Simulation summary

With PET-OMat-S (machine-learned potential), we obtain for NbTi₃Sb₂P₂ in P3m1, trigonal a bulk modulus of 118 GPa.
Calculations on L10 FePt (+3% strain applied along the [100] axis) with r2SCAN-L yield a net moment of 1.71 μB per atom. Experimentally, unstrained FePt (P4/mmm) has a net moment of 1.7 μB/atom.
With r2SCAN, we obtain for Li₂MgCdN₂ in R3m, rhombohedral a hole mass (harmonic mean over directions) of 0.552 m_e.
With PBEsol, we obtain for MnWB₄ in Immm, orthorhombic (remark: doubtful: the cell and its end members may not have kept one structure) an energy of mixing from MnB2 and WB2 in the P6/mmm structure of 20.85 meV/atom.
With BEEF-vdW, we obtain for C15 NbCr₂ (+1.5% biaxial strain parallel to (001)) a volume of 14.1 Å³ per atom. In experiments on unstrained NbCr2 (Fd-3m), the volume is 14.13 Å³/atom (diffraction).
With WC, we obtain for Ga₂AlN₃ in I4̄m2, tetragonal (+0.8% strain applied along the [110] axis) a calculated smallest direct gap of 2.412 eV. In experiments on Ga2AlN3 (alloy, P63mc), the band gap is 4.09 eV (film, photoluminescence peak).
With r2SCAN, we obtain for AlHfBi in P4/nmm (remark: without LO-TO splitting) a top optical phonon of 268 cm⁻¹.
With revTPSS, we obtain for NaTlSe₂ in R3̄m, rhombohedral (remark: doubtful: it includes the strain energy of another functional's geometry) an energy of formation of -0.56 eV per atom.